When yttrium orthoaluminate (No. 167) is calculated with SevenNet-0+D3(BJ) (machine-learned potential), the volume is 10.2 Å³ per atom. As measured, YAlO3 (P63/mmc) has a volume of 12.34 Å³/atom (diffraction).
When NbGe (No. 225) is calculated with LDA, the volume is 17.1 Å³ per atom.
We ran r2SCAN on MoTi (No. 166) (at a pressure of 3 GPa) and found that its (V − V_0)/V_0 is -1.691 %.
We ran PBE+D3 on SnGeN2 (No. 46) and found that its calculated min. direct gap is 1.586 eV.
We ran PBEsol on silicon dioxide (No. 15) (+0.8% strain applied along the [001] axis) and found that its longest Si–neighbour distance in the first coordination sphere is 1.621 Å.
We ran PET-OMAD-S (machine-learned potential) on W3MoO12 (R-3) and found that its minimum optical phonon frequency ω_min at the Γ point (imaginary modes negative) is -236.5 cm^-1.
We ran PET-OMAD-S (machine-learned potential) on wurtzite AlN (P63mc) and found that its volume is 10.5 Å³ per atom. In experiments on AlN (P63mc), the volume is 10.43 Å³/atom (diffraction).
We ran PW91 on Co2Mn (No. 164) (at a pressure of 2.5 GPa) and found that its calculated E_g is 0.00 eV.
When Sn4InAu3 (No. 164) is calculated with PBE, the calculated E_g is 0.00 eV.
We ran SevenNet-l3i5 (machine-learned potential) on a sheet of Ta2SnS4Se2 and found that its ΔE_f is -0.72 eV atom⁻¹.
We ran r2SCAN on TiPbBa2O6 (No. 25) and found that its longest Pb–neighbour distance in the first coordination sphere is 2.199 Å.
When ZrMoSe3Te (P3m1) (-1.6% biaxial strain in the (0001) plane) is calculated with rev-vdW-DF2, the volume is 23.0 Å³ per atom.
We ran PBE on a sheet of Sn3S2Se4 (remark: doubtful) and found that its valence band maximum below the vacuum level is 6.22 eV.
We ran MACE-MPA-0 (machine-learned potential) on Mg6O5S (No. 10) and found that its minimum optical phonon frequency ω_min at the Γ point (imaginary modes negative) is 105.5 cm^-1.
We ran r2SCAN on TlLa3 (No. 221) and found that its volume is 32.6 Å³ per atom. When it is measured, the volume is 33.75 Å³/atom (diffraction).
When copper aluminum telluride (No. 156) (-1% isotropic strain within the (0001) plane) is calculated with PBEsol, the strain along the (0001) plane normal is 0.599 %.
We ran optB88-vdW on GeSi5N8 (No. 82) (+4.5% isotropic strain within the (100) plane) and found that its calculated E_g is 3.30 eV.
We ran PBEsol on In3Ag6Au5 (No. 156) and found that its calculated E_g is 0.00 eV.
When InBNP (No. 156) (at a pressure of 5 GPa) is calculated with PET-OMAD-S+D3(BJ) (machine-learned potential), the modulus of rigidity (Hill average) is 61.95 GPa, the modulus of elasticity (Hill average) is 165.0 GPa, the elastic stiffness constant C11 is 264.8 GPa, the elastic stiffness constant C12 is 100.2 GPa, the elastic stiffness constant C13 is 90.57 GPa and the elastic stiffness constant C33 is 393.6 GPa.
We ran PBE on HfTi3O8 (Cm) (+4.5% shear strain between [100] and [010]) and found that its calculated E_g is 2.91 eV.
When Ag2InGaO4 (P2/m) is calculated with RPBE (remark: doubtful: the gap is so narrow that the bands may be inverted), the harmonic average of the effective mass of holes over crystal directions is 0.801 m₀.
When yttrium hexaboride (No. 221) (under biaxial strain of +2.25% in the (111) plane, other dimensions fixed) is calculated with PBEsol, the calculated E_g is 0.00 eV.
When Ga6In2Te3Se5 (No. 156) (at a pressure of 0.5 GPa) is calculated with r2SCAN+D3(BJ), the harmonic average of the effective mass of holes over crystal directions is 0.248 m₀.
When face-centered cubic metallic rhodium is calculated with SCAN, the volume is 13.7 Å³ per atom. Experimentally, it has a volume of 13.75 Å³/atom (diffraction).